Within DFT (PBEsol), Nb3CrMo4 (space group P4/mmm, #123) is found to have a frequency of the lowest Γ-point optical mode (negative values denote imaginary frequencies) of 63.14 cm^-1.

LaBiRuAlO6 (space group R3, #146) was studied in SevenNet-0 (machine-learned potential), where its average volume per atom equals 12.1 Å^3/atom.

Within DFT (LDA), ScGaAl2N4 (space group R3m, #160) (+2.25% biaxial strain in the (0001) plane) is found to have a calculated VBM–CBM gap of 2.73 eV.

CaSc2In3 (space group P4/mmm) was studied in PET-MAD-S 1.6 (machine-learned potential) (remark: without LO-TO splitting), where its highest-frequency Γ mode without LO–TO splitting equals 208 cm^-1.

Y4C2SbP (space group P-6m2, #187) was studied in PET-OMat-S (machine-learned potential), where its G_VRH equals 40.69 GPa, its Young's modulus E in the Hill approximation equals 104.9 GPa, its second-order elastic constant C11 equals 134.6 GPa, its second-order elastic constant C12 equals 62.49 GPa, its second-order elastic constant C13 equals 51.50 GPa and its second-order elastic constant C33 equals 144.2 GPa.

IrPt2Ag (space group Pmmm, #47) (on the lattice of IrPt2Cu) was studied in DFT (PBEsol), where its nearest-neighbor distance averaged over all atoms equals 2.650 angstrom and its average of the 12 shortest interatomic distances from the Ag site equals 2.716 angstrom.

Cu2PbS2Se (space group Imm2, #44) was studied in DFT (PBEsol), where its frequency of the lowest Γ-point optical mode (negative values denote imaginary frequencies) equals 45.53 cm^-1.

Y2H2SOSe2 (space group Pm, #6) was studied in mTASK, where its CBM effective mass equals 1.30 m₀.

Within AM05+SOC, ZrZnCu (space group P-6m2, #187) is found to have a ΔE_f of -0.23 eV atom⁻¹.

ZnCd3P8 (space group P1, #1) was studied in DFT (r2SCAN), where its ΔE_f equals -0.22 eV atom⁻¹.

GeSi10C (space group P3m1, #156) was studied in DFT (r2SCAN), where its ΔE_f equals 0.17 eV atom⁻¹.

Within DFT (PBEsol), Sr2Ca2Zn2Bi3As (space group Cm, #8) is found to have a ΔE_f of -0.78 eV atom⁻¹.

BaPbTe2 (space group R-3m) was studied in DFT (PBEsol), where its average volume per atom equals 37.6 Å^3/atom.

YNi2Si2 (space group I4/mmm, #139) was studied in hybrid DFT (HSE06) (remark: without LO-TO splitting), where its highest-frequency Γ mode without LO–TO splitting equals 383 cm^-1.

BaLaTeS (space group C2/m, #12) was studied in DFT (PBEsol), where its longitudinal wave speed c_L in a polycrystal equals 3.964 km/s, its speed of sound (shear waves, polycrystal) equals 2.221 km/s and its Debye temperature Θ_D from the average sound velocity equals 232.8 K.

Within hybrid DFT (HSE06), yttrium fluoroselenide (space group P6_3mc, #186) (on the lattice of BiSeF) is found to have a calculated smallest valence-to-conduction band gap at the same k-point of 3.900 eV.

carbon oxysulfide (space group R3m, #160) was studied in PET-OMat-S+D3(BJ) (machine-learned potential) (remark: without LO-TO splitting), where its highest-frequency Γ mode without LO–TO splitting equals 2027 cm^-1. Experimentally, COS (R3m) has a highest zone-centre phonon of 2004 cm⁻¹ (film, 65 K, infrared transmission at normal incidence).

Within HSEsol, BaSbAs (space group P3m1, #156) is found to have a calculated VBM–CBM gap of 0.00 eV.

yttrium pentaphosphide (space group P2_1/m, #11) was studied in hybrid DFT (HSE06), where its calculated VBM–CBM gap equals 0.69 eV.

Within rVV10, PtPdSe4 (space group C2/m, #12) is found to have a frequency of the lowest Γ-point optical mode (negative values denote imaginary frequencies) of 82.58 cm^-1.

Within SevenNet-0 (machine-learned potential), CeAg2In (space group Fm-3m, #225) is found to have a frequency of the lowest Γ-point optical mode (negative values denote imaginary frequencies) of 81.62 cm^-1.

Within hybrid DFT (HSE06), Zn2GeTe4 (space group I-42m, #121) (+0.75% uniaxial strain along [100]) is found to have a lattice parameter c of 11.51 angstrom, a crystal density of 5.385 g/cm³, a nearest-neighbor distance averaged over all atoms of 2.619 angstrom, a d_min(Zn–first shell) of 2.667 angstrom, a longest Zn–neighbour distance in the first coordination sphere of 2.668 angstrom and a strain averaged over the two transverse directions of -0.202 %.

Within DFT (PBEsol), Ac2NTeI (space group C2/m) (remark: doubtful) is found to have a static relative permittivity of 14.2.

Within DFT (PBEsol), NbPtSi2 (space group P4/nmm) is found to have a bulk modulus B of 186 GPa.